Calculated properties

Within OFR2, W₂Si₃C₅ [R3m] is found to have a formation enthalpy of 0.1 eV atom⁻¹. AgAuSn₈ [C222] was studied in SevenNet-0 (machine-learned potential), where its atomic volume equals 27 Å³/atom. Ga₃Al₂As₃P₂ [Cm] was studied in HSE06 hybrid DFT, where its shortest Ga–X distance (X in the first shell) equals 2.370 Å and its distance from Ga to its farthest first-shell neighbor equals 2.461 Å. Within optB88-vdW, NbMoSi₄ [C2/m] (at 1.5 GPa) is found to have an electronic density of states near the Fermi level (within about 0.2 eV) of 0.277 states/eV per atom. Within DFT (PBEsol), NiAs-type IrSn (+1% biaxial strain in the (11-20) plane) (remark: without LO-TO splitting) is found to have a maximum zone-center phonon frequency (no LO-TO splitting) of 174 cm⁻¹. Zr₆NiInGa [P6̄] was studied in MS2 (remark: doubtful: it includes the strain energy of another functional's geometry), where its enthalpy of mixing ΔH_mix from the P6̄2m end members Zr₆NiIn₂ and Zr₆NiGa₂ equals -0.362 meV per atom. Cd3Mn2SeTe4 [I-4m2] was studied in DFT (PBEsol) (remark: not the ground state), where its elastic constant C44 equals 17.88 GPa, its largest local spin magnetic moment μ_spin equals 4.354 μB, its Poisson's ratio (Voigt–Reuss–Hill average) equals 0.367, its polycrystalline longitudinal sound velocity equals 3.348 km s⁻¹, its v_t (polycrystal) equals 1.534 km s⁻¹ and its Debye temperature Θ_D from the average sound velocity equals 163.4 K. Ga2Al4N5As [Cm] was studied in LAK (remark: doubtful: it includes the strain energy of another functional's geometry), where its formation enthalpy equals -0.9 eV atom⁻¹. ScZrNi₂ [Cmmm] was studied in PBEsol+DMFT, where its largest lasting magnetic moment of any d shell in the paramagnetic regime equals 0.085 μB, its largest unscreened (instantaneous) d-shell local moment equals 1.033 μB and its quasiparticle mass renormalisation equals 1.169. Cd₂Al₃InO₈ [R3̄m] was studied in r2SCAN meta-GGA, where its theoretical density equals 5.795 g/cm³, its average nearest-neighbor distance equals 1.981 Å, its unit-cell parameter a equals 5.938 Å, its c lattice constant equals 15.44 Å, its average distance from Al to its 6 nearest neighbors equals 1.944 Å and its average distance from In to its 6 nearest neighbors equals 2.157 Å. CdHg₂STe₂ [C222] was studied in HSE06 hybrid DFT, where its electronic density of states near the Fermi level (within about 0.2 eV) equals 0.014 states/eV per atom. pyrite-type plumbic oxide was studied in DFT (PBEsol), where its atomic volume equals 13 Å³/atom. When PbO2 (P42/mnm) is measured, the volume is 13.88 Å³/atom (diffraction). Within GFN1-xTB (tight binding), YPd₇ [Fm3̄m] is found to have a polycrystalline longitudinal sound velocity of 4.034 km s⁻¹, a v_t (polycrystal) of 1.760 km s⁻¹ and a Debye temperature Θ_D from the average sound velocity of 231.6 K. Within mBEEF, BaY₃Pd [Pm3̄m] (remark: doubtful) is found to have an electronic density of states near the Fermi level (within about 0.2 eV) of 1.397 states/eV per atom. CaPdAuGa [R3m] was studied in DFT (PBEsol) (remark: without LO-TO splitting), where its maximum zone-center phonon frequency (no LO-TO splitting) equals 199 cm⁻¹. gallium orthovanadate [Cmcm] was studied in r2SCAN+D3(BJ)-ATM (remark: doubtful), where its m_e* equals 3.41 m0. LiSnBr₃ [P2₁/m] (+1.12% shear strain between [100] and [010]) was studied in r2SCAN meta-GGA, where its average nearest-neighbor distance equals 2.670 Å, its shortest Br–X distance (X in the first shell) equals 2.531 Å and its distance from Br to its farthest first-shell neighbor equals 3.099 Å. LuScZnIn [I4/mmm] (-3% biaxial strain in the (110) plane) was studied in HSE06 hybrid DFT, where its calculated bandgap energy equals 0.0 eV. Within HSE06 hybrid DFT, Fe₅Rh [C2/m] is found to have a calculated bandgap energy of 0.0 eV. Ba4SbBr5 [Immm] was studied in r2SCAN meta-GGA, where its hole eff. mass (directional harmonic avg.) equals 0.723 m0 and its maximum phonon frequency at Γ (simulation cell) equals 128.0 cm⁻¹. Within revTPSS, L12 MnNi₃ [Pm3̄m] is found to have an atomic volume of 11 Å³/atom. Experiment gives it a volume of 11.60 Å³/atom (diffraction). Within r2SCAN meta-GGA, Li2O [Fm-3m] (+4.5% uniaxial strain along [001]) is found to have an atomic volume of 8 Å³/atom. Experiment gives unstrained Li2O (Fm-3m) a volume of 8.18 Å³/atom (diffraction). Within r2SCAN+D3(BJ), Ti₂TaS₅Se [P3m1] (at 6 GPa) (remark: without LO-TO splitting) is found to have a maximum zone-center phonon frequency (no LO-TO splitting) of 434 cm⁻¹. Within r2SCAN+D3(BJ)-ATM, wurtzite MgSe [P63mc] (+1% biaxial strain in the (0001) plane) is found to have an E(ε) − E(0) of 1.345 meV per atom and an average of the two in-plane principal stresses (tension taken as positive) of 0.823 GPa.